SSbSn4Te2 [P2/m] | r²SCAN+rVV10 | size of the S NMR quadrupolar coupling CQ: 2.23 MHz | frequency of the uppermost S NQR line: 1.21 MHz
BrZr [R-3m] | r²SCAN+rVV10 | mass density: 5.66 g/cc
O2Te [Pmc21] | GW (G0W0@r²SCAN) | computed minimum direct band gap: 4.75 eV | quasi-particle pole strength at the valence band top: 0.76 | QP weight at the CBM: 0.80 | bandgap calculated with spin–orbit coupling (SOC): 4.70 eV | computed Eg^dir (with SOC): 4.71 eV; vs experiment: O2Te (alpha-O2Te (paratellurite), P41212): smallest direct gap = 3.79 eV (powder, diffuse reflectance spectroscopy); O2Te (α, P41212): optical gap = 3.75 eV
Al5Co6Fe [Cmmm] | r2SCAN | average Bader charge of Fe: 0.30 e | average Bader charge of Co: -1.70 e | average Bader charge of Al: 1.98 e
Al9Ir3Sr2 [Cmcm] | r2SCAN | worst-axis ρ0λ: 110 ×10⁻¹⁶ Ω m²
CaHf2Ir3 [P4/mmm] | r2SCAN | avg. Bader vol. (Ca): 12.9 Å3 | avg. Bader vol. (Hf): 11.9 Å3 | avg. Bader vol. (Ir): 24.6 Å3
Ga5Pt2Sr5 [C2/m] | r2SCAN | D(EF): 0.88 per eV per atom
BaIn2PdRh [P4/nmm] | r2SCAN | mass density: 7.91 g/cc
C9H13N4NdO9 [P-1] | r²SCAN+rVV10 | Nd–O nearest-neighbor distance: 2.37 angstrom
Ru2Sc3 [I4/mmm] | r2SCAN | electric field gradient Vzz at Ru: 2.61 ×10²¹ V/m² | quadrupole asymmetry parameter for ruthenium: 0.00 | size of the Ru NMR quadrupolar coupling CQ: 29.0 MHz | frequency of the uppermost Ru NQR line: 8.69 MHz
kravtsovite (Ag2PdS) | r2SCAN | avg. Bader vol. (Pd): 16.7 Å3 | avg. Bader vol. (Ag): 17.6 Å3 | avg. Bader vol. (S): 17.6 Å3
AsBaFe2P [I4mm] | r2SCAN | computed Eg: 0.00 eV